When CdPbF6 in R-3 is calculated with r2SCAN (remark: without LO-TO splitting), the highest Γ-point phonon frequency is 541 cm-1.

When Ta2Al in I4/mmm, no. 139 is calculated with PET-MAD-S 1.6 (machine-learned potential) (remark: without LO-TO splitting), the highest Γ-point phonon frequency is 287 cm-1.

When Ca3WO6 in P21/c, no. 14 (-1.2% biaxial strain in the (100) plane) is calculated with PET-OMat-S (machine-learned potential) (remark: without LO-TO splitting), the highest Γ-point phonon frequency is 780 cm-1. Experiment gives unstrained Ca3WO6 (P21/c) a highest zone-centre phonon of 810 cm⁻¹ (polycrystal, Raman).

When Ti2Ru3Sb2 in R3m, no. 160 is calculated with HSE06 (remark: without LO-TO splitting), the highest Γ-point phonon frequency is 286 cm-1.

When AgPdH3 in P63/mmc, no. 194 (on the lattice of KPdH3) is calculated with LDA (remark: without LO-TO splitting), the highest Γ-point phonon frequency is 1423 cm-1.

We ran PBEsol on ordered Cd0.25Hg0.25Zn0.5Te in Amm2, no. 38 (remark: without LO-TO splitting) and found that its highest Γ-point phonon frequency is 172 cm-1.

We ran PBEsol on Zn4S2SeTe in Cm (remark: without LO-TO splitting) and found that its highest Γ-point phonon frequency is 294 cm-1.

We ran r2SCAN+rVV10 on ordered Hf0.2Ti0.8S2 in C2/m, no. 12 (+1.6% biaxial strain in the (001) plane) (remark: without LO-TO splitting) and found that its highest Γ-point phonon frequency is 368 cm-1.

When Ge7C in Cm, no. 8 is calculated with PBEsol (remark: without LO-TO splitting), the highest Γ-point phonon frequency is 547 cm-1.

When CN in Pnnm, no. 58 (+0.5% uniaxial strain along [010]) is calculated with r2SCAN (remark: without LO-TO splitting), the highest Γ-point phonon frequency is 1348 cm-1. In the lab, unstrained CN (Pbca) shows a highest zone-centre phonon of 2340 cm⁻¹ (20 K, Raman spectroscopy).

We ran PBEsol on K2TeO4 in I-42m, no. 121 (remark: without LO-TO splitting) and found that its highest Γ-point phonon frequency is 775 cm-1.

When MnSeF in P3m1 is calculated with r2SCAN+rVV10 (remark: without LO-TO splitting), the highest Γ-point phonon frequency is 313 cm-1.

When rocksalt NaBr (+2% uniaxial strain along [110]) is calculated with PBEsol (remark: without LO-TO splitting), the highest Γ-point phonon frequency is 142 cm-1. Measurements on NaBr (Fm-3m) find a highest zone-centre phonon of 135 cm⁻¹ (film, far-infrared transmission).

We ran r2SCAN on ordered Cs0.75Rb0.25AsH in P1, no. 1 (at 3 GPa) (remark: without LO-TO splitting) and found that its highest Γ-point phonon frequency is 2041 cm-1.

We ran PBEsol on In5NP4 in R3m, no. 160 (remark: without LO-TO splitting) and found that its highest Γ-point phonon frequency is 492 cm-1.

We ran r2SCAN on ordered Zn0.25Cd0.75O in Pmmm, no. 47 (remark: without LO-TO splitting) and found that its highest Γ-point phonon frequency is 488 cm-1.

We ran rVV10 on γ-InSe in R3m, no. 160 (+2.25% shear strain between [1-100] and [11-20]) (remark: without LO-TO splitting) and found that its highest Γ-point phonon frequency is 211 cm-1. Experimentally, unstrained InSe (gamma (layered), R3m) has a highest zone-centre phonon of 227 cm⁻¹ (Raman).

When Si4S7O in P1 is calculated with PBEsol (remark: without LO-TO splitting), the highest Γ-point phonon frequency is 963 cm-1.

We ran r2SCAN on BaFe2Sb2 in I4/mmm, no. 139 (remark: not the ground state; doubtful: it relaxed to a cell whose proportions differ from the given one's by over 8%; without LO-TO splitting) and found that its highest Γ-point phonon frequency is 199 cm-1.

When Al4Se3Po2 in C2/m, no. 12 is calculated with PET-MAD-S 1.6 (machine-learned potential) (remark: without LO-TO splitting), the highest Γ-point phonon frequency is 314 cm-1.

We ran r2SCAN on Cs3KAg2P2 in Pm (remark: without LO-TO splitting) and found that its highest Γ-point phonon frequency is 284 cm-1.

We ran PBEsol on ordered InAs0.4P0.6 in R3m, no. 160 (remark: without LO-TO splitting) and found that its highest Γ-point phonon frequency is 322 cm-1.

When Hf2WPd in P4/mmm (+4.5% uniaxial strain along [110]) is calculated with PBEsol (remark: without LO-TO splitting), the highest Γ-point phonon frequency is 169 cm-1.

We ran HSE06 on Ti2W in I4/mmm, no. 139 (-1.5% biaxial strain in the (001) plane) (remark: without LO-TO splitting) and found that its highest Γ-point phonon frequency is 278 cm-1.